formula & space group & system & method & remark & result & experiment \\
\hline
zinc-blende ZnSe & F-43m & - & PET-OMAD-S (machine-learned potential) & without LO-TO splitting & ω$_{max}$(Γ) 208 1/cm & highest zone-centre phonon = 205 cm⁻¹ (zinc blende, powder, 300 K, Raman scattering) \\
wurtzite CdSe & P63mc & - & revTPSS & - & average volume per atom 29.1 A^3/atom & volume = 28.05 Å³/atom (diffraction) \\
Ru$_3$Rh & Pm-3m & - & r²SCAN & - & N(E) within ~0.4 eV of E$_F$ 0.999 states/eV per atom & - \\
MgZnTe2 & P-4m2 & - & PBE+D3 & - & calculated energy band gap 1.56 eV & - \\
GaYN2 & P-4m2 & - & PBE+SOC & - & hole conductivity effective mass (directional harmonic mean) 1.391 m_0 & - \\
face-centered cubic palladium & - & - & PBEsol & - & average volume per atom 14.5 A^3/atom & volume = 14.71 Å³/atom (diffraction) \\
B2 ScCd & - & - & PET-MAD-S 1.6 (machine-learned potential) & - & polycrystalline P-wave velocity 4.349 km/s; aggregate shear-wave velocity V$_S$ 2.439 km/s; Debye temperature from elastic constants 288.2 K & - \\
sphalerite-type cadmium telluride & - & - & PBE & - & calculated energy band gap 0.58 eV & band gap = 1.44 eV (β, 300 K) \\
NaLaS$_2$ (sodium lanthanum sulfide) & R-3m & - & PET-OMAD-S (machine-learned potential) & - & Hill-averaged shear modulus G$_H$ 20.09 GPa; modulus of elasticity (Hill average) 54.55 GPa; C11 97.70 GPa; C12 52.38 GPa; C13 48.49 GPa; C33 83.44 GPa & - \\
Mo (molybdenum) & Im-3m & +1.6% biaxial strain in the (001) plane, other dimensions held & PBEsol & - & electron-phonon resistivity at 300 K 6.1 μΩ·cm & unstrained Mo (bcc, Im-3m): resistivity = 5.4 μΩ cm (293 K) \\
wurtzite zinc(II) oxide & P6$_3$mc & - & PBE0@PBE & - & calculated energy band gap 3.31 eV & band gap = 3.3 eV (hexagonal) \\
3R-copper scandium oxide & - & - & PET-OMAD-S (machine-learned potential) & - & K$_0$ 143 GPa & - \\
ordered Hf$_{0.5}$Zr$_{0.5}$C & P4/mmm & - & PET-OMat-S (machine-learned potential) & - & ΔH$_f$ -0.96 eV per atom & - \\
cubic calcium fluoride & - & at 8 GPa & r²SCAN & - & average volume per atom 12.5 A^3/atom & CaF2 (Fm-3m) at ambient pressure: volume = 13.50 Å³/atom (100 K, diffraction) \\
LaMo$_2$B$_2$ & I4/mmm & - & PET-OMat-S (machine-learned potential) & - & ΔH$_f$ -0.10 eV per atom & - \\
ordered Ta$_{0.5}$Nb$_{0.5}$Al$_3$ & Cmmm & - & PBE & - & aggregate shear-wave velocity V$_S$ 4.300 km/s; Debye temperature from elastic constants 560.3 K & - \\
ordered Ga$_{0.5}$In$_{0.5}$N & P-4m2 & - & PBEsol & without LO-TO splitting & ω$_{max}$(Γ) 611 1/cm & - \\
PtCoNiAl3 & P4mm & - & PBEsol & - & ab-plane ρ × λ 11.81 10⁻¹⁶ Ω m²; ρλ figure of merit for c-axis transport 12.46 10⁻¹⁶ Ω m²; VRH Poisson's ratio 0.326; polycrystalline P-wave velocity 5.758 km/s; aggregate shear-wave velocity V$_S$ 2.929 km/s; Debye temperature from elastic constants 421.9 K & - \\
tetragonal lanthanum dicarbide & I4/mmm & - & PBEsol & - & average volume per atom 16.5 A^3/atom & volume = 16.95 Å³/atom (diffraction) \\
RhIrAl$_2$ & P4/mmm & - & PBE & without LO-TO splitting & ω$_{max}$(Γ) 409 1/cm & - \\
zinc blende aluminium phosphide & - & -0.5% biaxial strain in the (001) plane & PBEsol & - & hole conductivity effective mass (directional harmonic mean) 0.345 m_0; ΔE vs. the undeformed cell 0.428 meV/atom; ⟨σ$_∥$⟩ (tension positive) -0.636 GPa & - \\
Ruddlesden-Popper barium orthostannate & - & +1.6% uniaxial strain along [001] & PBEsol & - & lowest optical phonon frequency at Γ (imaginary shown as negative) 84.32 1/cm; directionally averaged lattice thermal conductivity κ$_L$ at 300 K 3.974 W m-1 K-1; phonon thermal conductivity perpendicular to the c-axis at 300 K 4.456 W m-1 K-1; lattice contribution to the c-axis thermal conductivity at 300 K 3.012 W m-1 K-1; mean κ$_{lat}$ of the monoisotopic crystal at T = 300 K 3.990 W m-1 K-1 & - \\
B2 LaZn & - & - & PBE+D3(BJ) & - & N(E) within ~0.2 eV of E$_F$ 1.015 states/eV per atom; Fermi velocity averaged over the Fermi surface 4.318 10⁵ m/s & - \\
rutile germania & P4$_2$/mnm & +1% biaxial strain in the (001) plane & PBE+D3(BJ) & - & average volume per atom 9.8 A^3/atom & unstrained GeO2 (P42/mnm): volume = 9.26 Å³/atom (diffraction) \\